DFT results

Rh₂Sn₂Sr (Fmmm) | DFT (PBEsol) | volume per atom: 22 Å³/atom
Be4CdTe5 (I-4m2) | HISS | conduction-band effective mass: 0.37 m_e
Li₂NaS₂Se₂V (Cmm2) | PBEsol+DMFT | largest persistent d-electron local moment in the paramagnet: 0.066 μB | largest instantaneous d-electron local moment: 1.702 μB
palmierite-type barium orthovanadate | r2SCAN+SOC | volume per atom: 16 Å³/atom; vs lab value: volume 15.88 Å³/atom (diffraction)
N₅Nb₂Ta₂V (P3m1) | r2SCAN meta-GGA | D(E) averaged from about 0.2 eV below to about 0.2 eV above EF: 0.063 states/eV per atom
W3MoS5Se3 (P3m1), +1.6% uniaxial strain along [11-20] | HSE06+D3(BJ) | calculated band gap Eg: 0.9 eV
FeGaSi (F-43m), in the FeGaGe lattice | HSEsol (remark: doubtful: the cells may be in different spin or electronic states, so their differences needn't come from the stated change; without LO-TO splitting) | highest Γ-point phonon frequency: 315 cm-1
ZrTa3Ge2 (I4mm) | PET-MAD-S 1.6 (machine-learned potential) | single-crystal elastic constant C11: 175.3 GPa | single-crystal elastic constant C12: 184.4 GPa | single-crystal elastic constant C13: 91.54 GPa | single-crystal elastic constant C33: 331.7 GPa | single-crystal elastic constant C44: 53.95 GPa
AuLaSSrTe₂ (Cmcm), (001) in-plane biaxial strain of -1.6% | r2SCAN meta-GGA | maximum first-shell bond length around gold: 2.758 angstrom | relative change in the (001) interplanar spacing: 1.085 %
L12 Pt₃Sn (Pm-3m) | HISS+SOC | volume per atom: 16 Å³/atom; vs lab value: volume 16.00 Å³/atom (diffraction)
S₂Se₄Ti₂Zr (P3m1) | MS2 (remark: doubtful: it includes the strain energy of another functional's geometry) | heat of formation: -1.3 eV/atom
L12 FePt3 (Pm-3m) | mBEEF (remark: not the ground state) | calculated band gap Eg: 0.0 eV
C₂SSiTi₄ (P-6m2) | r2SCAN meta-GGA | resistivity ρ at 300 K: 29 micro-ohm cm
PSeZn (Pmn2₁) | vdW-DF-cx | volume per atom: 20 Å³/atom
InMg₂NaS₂Se₂ (Fmm2) | PET-OMAD-S (machine-learned potential) | Voigt–Reuss–Hill shear modulus: 11.47 GPa | modulus of elasticity (Hill average): 31.51 GPa | maximum zone-centre vibrational frequency of the computational cell: 326.7 cm-1 | mixing energy relative to NaMg₂InSe₄ and NaMg₂InS₄ in the I-42m structure: 3.704 meV atom⁻¹ | ν (Hill average): 0.374 | longitudinal sound speed in the polycrystalline material: 4.191 km s⁻¹
In2SbTe (P4/mmm) | HISS | bulk modulus B: 56 GPa
TaTiW₄ (Cmm2) | PBEsol+DMFT | largest persistent d-electron local moment in the paramagnet: 0.256 μB | largest instantaneous d-electron local moment: 1.639 μB | quasiparticle mass enhancement: 1.093
O₃Ti₂Zr₄ (C2/m) | SevenNet-0 (machine-learned potential) | heat of formation: -1.8 eV/atom
BCl₂KMg₂O₃ (R32) | DFT (PBEsol) | bulk modulus B: 30 GPa
Gd₃KNa₂S₆ (C2/m) | B3PW91 | net magnetization: 1.8 μB/atom
Mn2VO4 (C2/m) | MACE-MPA-0 (machine-learned potential) (remark: not the ground state) | Voigt–Reuss–Hill shear modulus: 38.41 GPa | modulus of elasticity (Hill average): 106.0 GPa | ν (Hill average): 0.380 | longitudinal sound speed in the polycrystalline material: 6.974 km s⁻¹ | transverse elastic wave velocity in the polycrystal: 3.065 km s⁻¹ | Debye temperature ΘD from the average sound velocity: 437.6 K
CaNi2AgZn2 (P-3m1) | DFT (PBEsol) (remark: without LO-TO splitting) | highest Γ-point phonon frequency: 230 cm-1
AgNiY₂ (Amm2), [001], [100] shear strain component = +4.5% | MACE-MPA-0 (machine-learned potential) (remark: without LO-TO splitting) | highest Γ-point phonon frequency: 167 cm-1
Cd₂Hg₄STe₅ (P3m1), uniaxially strained by +1.5% along [1-100] | PBE0 (remark: doubtful) | calculated band gap Eg: 0.4 eV